Simulation summary

Calculations on ordered Sr₀.₅Ca₀.₅Ag (space group P4/mmm) with DFT-HSE06 (remark: doubtful: it includes the strain energy of another functional's geometry) yield an E_f of -0.23 eV atom⁻¹.
With DFT-r2SCAN, we obtain for CuIn₂ (space group P4/mmm) a calculated bandgap energy of 0.00 eV.
Calculations on ordered Hg₀.₇₅Zn₀.₂₅Te (space group Pm) (-2.4% strain applied along the [100] axis) with AM05 yield a calculated bandgap energy of 0.00 eV.
With DFT-PBEsol, we obtain for ScVO3 (space group R3c) a DOS within ~0.4 eV of E_F of 0.474 states/eV per atom, a spin polarisation near the Fermi level of 94.54 %, a Voigt–Reuss–Hill shear modulus of 75.84 GPa, a polycrystalline Young's modulus (Hill) of 202.9 GPa, a highest Gamma-point phonon wavenumber of the calculated cell of 569.4 cm^-1 and a largest single-site spin moment (m_max) of 1.517 μB.
Calculations on MgLiCuSnS4 (space group I-4) (+1% biaxial strain in the (001) plane) with DFT-r2SCAN yield a volume per atom of 21.4 Å3/atom.
Calculations on ordered KSe₀.₅S₀.₅ (space group P6₃mc) ((0001) biaxial strain, ε_∥ = +4.5%, ε_⊥ = 0) with DFT-r2SCAN (remark: without LO-TO splitting) yield a maximum zone-center phonon frequency (no LO-TO splitting) of 356 cm^-1.
With r²SCAN+rVV10+SOC, we obtain for MgPb₂Sn₂Te₅ (space group Imm2) an E_f of -0.45 eV atom⁻¹.
Calculations on CaCsN₃O₆ (space group R3) with r²SCAN+D4 yield a lowest ω_opt(Γ) (< 0 if imaginary) of 73.51 cm^-1, an average electronic part of the relative permittivity of 2.520, a long-wavelength refractive index n_∞ averaged over polarisation directions of 1.587 and a n_e − n_o of 0.015.
With optB88-vdW, we obtain for Ge₃Mg₂ (space group Pnnm) an E_f of 0.01 eV atom⁻¹.
With DFT-r2SCAN, we obtain for T′-CuLa₂O₄ (+2% (001) biaxial strain) a volume per atom of 14.8 Å3/atom. When unstrained CuLa2O4 (Cmce) is measured, the volume is 13.58 Å³/atom (diffraction).
With PET-OMAD-S (machine-learned potential), we obtain for AgInTe₂ (space group P4̄m2) a Voigt–Reuss–Hill shear modulus of 14.72 GPa, a polycrystalline Young's modulus (Hill) of 39.35 GPa, a single-crystal elastic constant C11 of 64.61 GPa, a single-crystal elastic constant C12 of 21.72 GPa, a single-crystal elastic constant C13 of 34.01 GPa and a single-crystal elastic constant C33 of 52.98 GPa.
Calculations on CN₄Si₂ (space group Aea2) (-1.2% strain applied along the [100] axis) with DFT-PBEsol yield a volume per atom of 13.2 Å3/atom.
With WC, we obtain for Co₄NbNi (space group F4̄3m) (at the lattice parameters of NbRhCo₄) a magnetization M of 0.70 Bohr magnetons per atom.
Calculations on Mo₅TaTi₂ (space group I4/mmm) with PET-OMat-S (machine-learned potential) yield a lowest ω_opt(Γ) (< 0 if imaginary) of 139.3 cm^-1.
Calculations on GaAlAsSb (space group P3m1) (at 4 GPa) with TPSSh yield a calculated minimum direct band gap of 1.093 eV.
Calculations on Ag₂CeGa (space group Fm3̄m) with PBEsol+D3 yield a magnetization M of 0.12 Bohr magnetons per atom.